Experiment gives WCoBa2O6 (Fm-3m) an optical gap of 2.6 eV (single crystal, surface photovoltage at room temperature). LAK predicts that double perovskite WCoBa₂O₆ has a calculated E_gap of 0.00 eV.

HSE06@PBE predicts that tetragonal ZrHfSr₂O₆ (space group I4/m) has a calculated E_gap of 5.76 eV.

PBE gives monoclinic SnSi₂ (space group Cm) (remark: doubtful: so small a gap may close between the k-points) a calculated E_gap of 0.07 eV.

PBEsol gives a two-dimensional structure of WS₂ a calculated E_gap of 1.94 eV.

vdW-DF2 gives orthorhombic VInSr₂S₆ (space group Pmm2) (at 8 GPa) a calculated E_gap of 0.00 eV.

HSE06 predicts that KAuBrI (space group R3m) (at 1.5 GPa) has a calculated E_gap of 0.72 eV.

PBE0@PBE predicts that orthorhombic Zr₃HfO₈ (space group Pmmm) has a calculated E_gap of 6.24 eV.

PBEsol gives monoclinic HgZnCd₄Te₆ (space group Pm) (+0.75% uniaxial strain along [010]) a calculated E_gap of 0.37 eV.

PBE gives trigonal NiCoTiSi₆ (space group P3m1) (+1.5% shear strain between [0001] and [11-20]) a calculated E_gap of 0.00 eV.

HSE06 predicts that GaIn3N4 (space group P-43m) has a calculated E_gap of 0.80 eV.

As measured, unstrained NbLa3O7 (phase not stated) has a band gap of 3.9 eV (powder). PBE predicts that orthorhombic NbLa₃O₇ (space group Cmcm) (-3% uniaxial strain along [100]) has a calculated E_gap of 2.93 eV.

Experimentally, PdScSb (F-43m) has a band gap of 0.23 eV. GW (G₀W₀@PBE) predicts that half-Heusler PdScSb (space group F4̄3m) has a calculated E_gap of 0.47 eV.

LDA gives trigonal PbSi₃C₄ (space group P3m1) a calculated E_gap of 0.48 eV.

r2SCAN predicts that RuCoNiSi6 (space group P3m1) (-1.5% biaxial strain in the (0001) plane) has a calculated E_gap of 0.00 eV.

Experiment gives unstrained ScN (Fm-3m) a band gap of 0.9 eV. revPBE+D3(BJ)-ATM predicts that h-ScN (space group P6₃/mmc) (-2% uniaxial strain along [0001]) has a calculated E_gap of 0.42 eV.

PBE gives monoclinic Ni₂Co₂GeSi₃ (space group Pm) (-1.5% biaxial strain in the (100) plane) a calculated E_gap of 0.00 eV.

In the lab, ZnS (P63mc) shows a band gap of 3.85 eV (4H). r2SCAN predicts that 4H-ZnS (started as P63mc (form 1)) has a calculated E_gap of 2.60 eV.

revTPSS gives monoclinic W₃Ta₂N₅ (space group Cm) (+3% biaxial strain in the (010) plane, other dimensions held) a calculated E_gap of 0.00 eV.

HSE06@PBE predicts that monoclinic SrBaAs₄O₁₂ (space group P2/m) (on the lattice of BaSrSb4O12) has a calculated E_gap of 2.79 eV.

HSE06 gives tetragonal SnMgSeTe (space group P4/mmm) a calculated E_gap of 0.00 eV.

HSE06@PBE gives Al2SbAs (space group R3m) a calculated E_gap of 0.96 eV.

vdW-DF-cx gives tetragonal Al₂NiRu (space group P4/mmm) a calculated E_gap of 0.00 eV.

r2SCAN predicts that trigonal WNbC (space group P3m1) has a calculated E_gap of 0.00 eV.

rSCAN predicts that rhombohedral PdCoSi₄ (space group R3̄m) (-3% uniaxial strain along [0001]) has a calculated E_gap of 0.00 eV.

GLLB-SC predicts that a two-dimensional structure of MoWS₄ (-0.75% biaxial strain in its plane) has a calculated E_gap of 2.57 eV.

When TiBaO3 (P4mm) is measured, the band gap is 3.3 eV (n-type). GW (G₀W₀@PBE) predicts that orthorhombic TiBaO₃ (on the lattice of PbTiO3) has a calculated E_gap of 3.93 eV.

PBE predicts that tetragonal VPO₅ (space group P4/n) has a calculated E_gap of 1.97 eV.

PBE0@PBE predicts that tetragonal Pb₂RbI₅ (space group I4/mcm) (at 6 GPa) has a calculated E_gap of 2.81 eV.

HSE06@PBE gives tetragonal Zn₂SSe (space group P4̄m2) a calculated E_gap of 2.73 eV.

Experimentally, SnSe (orthorhombic layered, Pnma) has a band gap of 0.98 eV (80 K, optical absorption). rev-vdW-DF2 predicts that SnSe (space group P63mc) has a calculated E_gap of 0.68 eV.

PW91 predicts that cubic TaBaO₃ (space group Pm3̄m) (-1.5% biaxial strain in the (111) plane) has a calculated E_gap of 0.00 eV.

HSE06 predicts that trigonal Zr₂HfS₃Se₃ (space group P3m1) (-3% uniaxial strain along [11-20]) has a calculated E_gap of 0.92 eV.